crystal & space group & case & method & remark & result & observed \\
\hline
C10H12O8 & P-1 & under 1 GPa pressure & HSE06+D3 & - & atomic volume 9.0 Å³/atom & C10H12O8 (P-1) at ambient pressure: volume = 9.75 Å³/atom (110 K, diffraction) \\
Cd3HgSe4 & Pmm2 & - & HSE06 & - & calculated minimum direct band gap 1.030 eV; harmonic mean of the directional hole effective masses 0.204 m_e & - \\
La3CuTiSe7 & P63 & - & PET-OMat-S (machine-learned potential) & - & Voigt–Reuss–Hill shear modulus 23.77 GPa; Young's modulus E in the Hill approximation 61.61 GPa; elastic stiffness constant C11 87.81 GPa; elastic stiffness constant C12 33.20 GPa; elastic stiffness constant C13 36.03 GPa; elastic stiffness constant C33 68.91 GPa & - \\
Ba4SrCdN2Bi2 & Cmmm & - & HSE06 & - & atomic volume 30.8 Å³/atom & - \\
Sc3ZrIn2C2 & P-3m1 & - & r²SCAN & - & atomic volume 18.6 Å³/atom & - \\
Ba2CdF6 & I4/mmm & - & HSE06+BSE & - & EB of the lowest-lying direct exciton 1.394 eV; lowest dipole-allowed exciton energy 5.646 eV; refractive index at λ = 589 nm from the Bethe–Salpeter equation 1.617 & - \\
MnSe & P-3m1 & under biaxial strain of -1% in the (0001) plane & HSE06 & - & calculated minimum direct band gap 2.780 eV; largest single-site spin moment (m_max) 4.400 μB; median optical excitation energy 6.362 eV & MnSe (F-43m): band gap = 3.4 eV (film) \\
C4H8N12S6 & P21/c & - & HSE06+D3(BJ) & - & electron band mass 2.41 m_e & - \\
MnCoZn6 & Fm-3m & - & MACE-MPA-0 (machine-learned potential) & - & Voigt–Reuss–Hill shear modulus 45.74 GPa; Young's modulus E in the Hill approximation 119.3 GPa; elastic stiffness constant C11 130.3 GPa; elastic stiffness constant C12 86.88 GPa; elastic stiffness constant C44 74.90 GPa; Poisson's ratio (Voigt–Reuss–Hill average) 0.304 & - \\
Zr8Ni & I4/mmm & - & MACE-MPA-0 (machine-learned potential) & - & elastic stiffness constant C11 51.86 GPa; elastic stiffness constant C12 134.9 GPa; elastic stiffness constant C13 75.26 GPa; elastic stiffness constant C33 118.0 GPa; elastic stiffness constant C44 32.10 GPa & - \\
LaAu3As2 & C2/m & - & PET-OMAD-S (machine-learned potential) & - & Voigt–Reuss–Hill shear modulus 22.26 GPa; Young's modulus E in the Hill approximation 60.95 GPa; Poisson's ratio (Voigt–Reuss–Hill average) 0.369; vL (polycrystal) 3.038 km s⁻¹; aggregate shear-wave velocity VS 1.384 km s⁻¹; elastic-constant Debye temperature TD 168.5 K & - \\
Zr2N2Te & Immm & - & SOGGA11 & doubtful & electron band mass 0.34 m_e & - \\
Ca2IrNi3P4 & P-4m2 & - & PET-OMat-S (machine-learned potential) & - & softest optical mode frequency at q = 0 (negative if unstable) 93.60 cm-1 & - \\
Mo3WSe8 & P-6m2 & - & rev-vdW-DF2 & - & atomic volume 20.7 Å³/atom & - \\
SiSn & I-4 & - & GW (G0W0 from HSE06) & - & calculated minimum direct band gap 1.588 eV & - \\
Pb4Se3Te & Pmmm & - & r²SCAN & - & atomic volume 30.9 Å³/atom & - \\
Al2B4SbAs5 & Cm & - & r²SCAN & - & average distance from the Sb site to its 2 nearest neighbors 2.275 Å & - \\
Rh2CuAl3 & P4/mmm & - & r²SCAN & - & bulk modulus B 184 GPa & - \\
ScPd6Sb & P4/mmm & - & r²SCAN & - & density of states N(E) averaged over approximately EF ± 0.2 eV 0.333 states/eV per atom & - \\
Sc5GaP6 & P4/mmm & - & PET-OMAD-S (machine-learned potential) & - & E_f -1.26 eV per atom & - \\
Mg3ZnGe8O20 & Pm & - & MACE-MPA-0 (machine-learned potential) & - & atomic volume 10.4 Å³/atom & - \\
orthorhombic SiSe2 & Ibam & under biaxial strain of +3% in the (001) plane & rev-vdW-DF2 & - & strain energy Es 2.901 meV atom⁻¹; ⟨σ∥⟩ (tension positive) 0.605 GPa & - \\
YScGa2O6 & P-3 & - & MACE-MPA-0 (machine-learned potential) & - & E_f -2.87 eV per atom & - \\
H4Pb2CuO4Br2 & P4mm & - & SevenNet-l3i5 (machine-learned potential) & - & softest optical mode frequency at q = 0 (negative if unstable) 41.40 cm-1 & - \\